Computed values

1. Y2FeC2 (space group C2/m), -1.5% biaxial strain in the (001) plane: r²SCAN density of states within about 0.2 eV of the Fermi level 0.550 states/eV per atom, spin polarisation near the Fermi level -14.11 %, largest spin moment on one atom 1.388 μB
2. tetragonal La2 Pd4 Si1 Sn3 (space group P-4m2, #115): PBEsol density of states within about 0.2 eV of the Fermi level 0.553 states/eV per atom
3. YWP3 (space group Cmcm): MS2 density of states within about 0.2 eV of the Fermi level 0.247 states/eV per atom
4. monoclinic Ag2 Au1 Sn4 (space group C2/m, #12): HSE12s density of states within about 0.2 eV of the Fermi level 0.333 states/eV per atom
5. trigonal Au1 Ga3 Sc2 (space group P3m1, #156): OFR2 density of states within about 0.2 eV of the Fermi level 0.246 states/eV per atom
6. orthorhombic Cu1 Mn1 Sc2 Sn4 (space group Amm2, #38), keeping the Sc2MnCuGa4 lattice: v2-sregTM density of states within about 0.2 eV of the Fermi level 0.410 states/eV per atom
7. cubic Fe3 Ge1 (space group Fm-3m, #225): LDA (VWN) density of states within about 0.2 eV of the Fermi level 0.849 states/eV per atom, mean Fermi velocity 2.388 10⁵ m/s, spin polarisation near the Fermi level -12.67 %, largest spin moment on one atom 2.501 μB; vs lab value: Fe3 Ge1 (Pm-3m): ordered moment = 2.2 μB (for Fe, by magnetisation measurements)
8. EuSe2 (space group P4/nmm): PBEsol+SOC density of states within about 0.2 eV of the Fermi level 1.760 states/eV per atom, largest spin moment on one atom 6.281 μB, largest orbital moment on one atom, in size 0.633 μB
9. TiPd3 (space group Pmmn), +3% biaxial strain in the (001) plane: LDA (remark: doubtful: the average over energy may be far from the value at the Fermi level itself, and can even change the other way) density of states within about 0.2 eV of the Fermi level 0.540 states/eV per atom
10. Ta3NbRu3Co (space group Amm2), +4.5% shear strain between [100] and [001]: MS-PBEl (remark: doubtful: the average over energy may be far from the value at the Fermi level itself, and can even change the other way) density of states within about 0.2 eV of the Fermi level 0.832 states/eV per atom
11. Mg3Ru2In2 (space group R-3m): r2SCAN+rVV10 density of states within about 0.2 eV of the Fermi level 0.348 states/eV per atom
12. C54 titanium digermanide: HSE06 density of states within about 0.2 eV of the Fermi level 0.272 states/eV per atom
13. tetragonal Si1 Ti2 (space group I4/mcm, #140), keeping the V2Si lattice: vdW-DF-cx density of states within about 0.2 eV of the Fermi level 0.480 states/eV per atom
14. body-centered cubic silver, at 2.5 GPa: HSE06 density of states within about 0.2 eV of the Fermi level 0.243 states/eV per atom, mean Fermi velocity 16.16 10⁵ m/s
15. orthorhombic In3 La3 Si1 (space group Imm2, #44): r2SCAN+SOC density of states within about 0.2 eV of the Fermi level 0.749 states/eV per atom
16. Zr4GaSiC2 (space group P-6m2), +2.4% biaxial strain in the (10-10) plane, other dimensions held: r²SCAN density of states within about 0.2 eV of the Fermi level 0.352 states/eV per atom, energy relative to the unstrained cell 19.58 meV/atom, mean in-plane stress, positive in tension 7.463 GPa